First-principles data

DFT-PBEsol gives Gd2BiO2 (space group I4/mmm) (-0.5% uniaxial strain along [001]) (remark: without LO-TO splitting) a maximum zone-center phonon frequency (no LO-TO splitting) of 505 cm^-1.
PET-OMAD-S (machine-learned potential) predicts that MgCdZn2S4 (space group P-42m) (-2% biaxial strain in the (001) plane) (remark: without LO-TO splitting) has a maximum zone-center phonon frequency (no LO-TO splitting) of 368 cm^-1.
DFT-r2SCAN gives Co3NiSi4 (space group R3) (remark: without LO-TO splitting) a maximum zone-center phonon frequency (no LO-TO splitting) of 439 cm^-1.
DFT-PBEsol predicts that Al2GaMoSc2 (space group C2/m) (applied [010]–[100] shear of +1.8%) (remark: without LO-TO splitting) has a maximum zone-center phonon frequency (no LO-TO splitting) of 433 cm^-1.
MACE-MPA-0 (machine-learned potential) predicts that CoNi2Pt6Zn3 (space group C2/m) (fixed Mg3Pt6CoNi2 cell) (remark: without LO-TO splitting) has a maximum zone-center phonon frequency (no LO-TO splitting) of 193 cm^-1.
DFT-r2SCAN gives tristrontium dinitride (space group P-3m1) (remark: without LO-TO splitting) a maximum zone-center phonon frequency (no LO-TO splitting) of 391 cm^-1.
SevenNet-0 (machine-learned potential) gives Al2CuRu (space group Cm) (remark: doubtful: it relaxed to a cell whose proportions differ from the given one's by over 8%; without LO-TO splitting) a maximum zone-center phonon frequency (no LO-TO splitting) of 308 cm^-1.
DFT-HSE06 predicts that BaIn2Mg2 (space group I4/mmm) (remark: without LO-TO splitting) has a maximum zone-center phonon frequency (no LO-TO splitting) of 204 cm^-1.
PET-MAD-S 1.6 (machine-learned potential) gives Al2As3B3Sb2 (space group Imm2) (16 GPa) (remark: without LO-TO splitting) a maximum zone-center phonon frequency (no LO-TO splitting) of 707 cm^-1.
DFT-PBEsol gives BaBrClH4O2 (space group Cm) (remark: without LO-TO splitting) a maximum zone-center phonon frequency (no LO-TO splitting) of 3408 cm^-1.
DFT-r2SCAN predicts that Cu2InPd2Sn (space group I4mm) ((110) plane strained biaxially by +1.6%, remaining dimensions unchanged) (remark: without LO-TO splitting) has a maximum zone-center phonon frequency (no LO-TO splitting) of 190 cm^-1.
SevenNet-0 (machine-learned potential) gives RuRh4Ga5 (space group P4/mmm) (remark: without LO-TO splitting) a maximum zone-center phonon frequency (no LO-TO splitting) of 216 cm^-1.
DFT (LDA) gives InSr4Zn (space group P4/mmm) (+2.4% [001] uniaxial strain) (remark: without LO-TO splitting) a maximum zone-center phonon frequency (no LO-TO splitting) of 137 cm^-1.
DFT-r2SCAN predicts that AuCuHfIn (space group F-43m) (remark: without LO-TO splitting) has a maximum zone-center phonon frequency (no LO-TO splitting) of 142 cm^-1.
DFT-r2SCAN predicts that Ag2GeTe4Zn (space group I-4) (remark: without LO-TO splitting) has a maximum zone-center phonon frequency (no LO-TO splitting) of 214 cm^-1.
SevenNet-l3i5 (machine-learned potential) predicts that fluorite-type PtAl2 (space group Fm-3m) (-2.4% uniaxial strain along [111]) (remark: without LO-TO splitting) has a maximum zone-center phonon frequency (no LO-TO splitting) of 241 cm^-1.
r2SCAN+rVV10 gives SiSH2 (space group Cm) (remark: without LO-TO splitting) a maximum zone-center phonon frequency (no LO-TO splitting) of 4372 cm^-1.
DFT-r2SCAN gives AlGaMgO4 (space group Imma) (fixed MgInAlO4 cell) (remark: without LO-TO splitting) a maximum zone-center phonon frequency (no LO-TO splitting) of 642 cm^-1.
DFT-HSE06 gives ScInTe2 (space group P63/mmc) (remark: without LO-TO splitting) a maximum zone-center phonon frequency (no LO-TO splitting) of 258 cm^-1.
DFT-r2SCAN predicts that CdSSe2Sn3Te (space group Amm2) (remark: without LO-TO splitting) has a maximum zone-center phonon frequency (no LO-TO splitting) of 196 cm^-1.
DFT-PBEsol predicts that TaNO (space group I41md) (remark: without LO-TO splitting) has a maximum zone-center phonon frequency (no LO-TO splitting) of 779 cm^-1. Experimentally, TaNO (P21/c) has a highest zone-centre phonon of 835 cm⁻¹ (powder, Raman at ambient conditions).
DFT-PBEsol predicts that GaGeMn (space group P4/nmm) ((100) plane strained biaxially by -3.6%, remaining dimensions unchanged) (remark: without LO-TO splitting) has a maximum zone-center phonon frequency (no LO-TO splitting) of 319 cm^-1.
SevenNet-l3i5 (machine-learned potential) predicts that CoIn4 (space group I4/m) (fixed Mg4Co cell) (remark: without LO-TO splitting) has a maximum zone-center phonon frequency (no LO-TO splitting) of 241 cm^-1.
rVV10 predicts that Ba2MnO2Cl2 (space group I4/mmm) (remark: not the ground state; without LO-TO splitting) has a maximum zone-center phonon frequency (no LO-TO splitting) of 378 cm^-1.
SevenNet-l3i5+D3(BJ) (machine-learned potential) predicts that As5Ga4In2P (space group Pmm2) (-3.6% [001] uniaxial strain) (remark: without LO-TO splitting) has a maximum zone-center phonon frequency (no LO-TO splitting) of 351 cm^-1.
r2SCAN+D3(BJ) predicts that NbS2F2 (space group P-1) (at 2 GPa) (remark: without LO-TO splitting) has a maximum zone-center phonon frequency (no LO-TO splitting) of 599 cm^-1.
DFT-HSE06 gives TiNiAgAl (space group F-43m) (at 8 GPa) (remark: without LO-TO splitting) a maximum zone-center phonon frequency (no LO-TO splitting) of 301 cm^-1.
HSE06+D3 gives ordered GaTe0.5S0.5 (space group P-3m1) (applied [1-100]–[0001] shear of +6.75%) (remark: without LO-TO splitting) a maximum zone-center phonon frequency (no LO-TO splitting) of 318 cm^-1.
PET-MAD-S 1.6 (machine-learned potential) predicts that InBAl3N5 (space group R3m) (remark: without LO-TO splitting) has a maximum zone-center phonon frequency (no LO-TO splitting) of 1134 cm^-1.
DFT-PBEsol gives Hg2Cd4S3Se3 (space group P3m1) (on the lattice of Hg2Zn4S3Se3) (remark: without LO-TO splitting) a maximum zone-center phonon frequency (no LO-TO splitting) of 350 cm^-1.
HISS gives Cs2I4S (space group I4/mmm) (remark: without LO-TO splitting) a maximum zone-center phonon frequency (no LO-TO splitting) of 162 cm^-1.
DFT-r2SCAN predicts that OsV5 (space group Cmmm) (remark: without LO-TO splitting) has a maximum zone-center phonon frequency (no LO-TO splitting) of 315 cm^-1.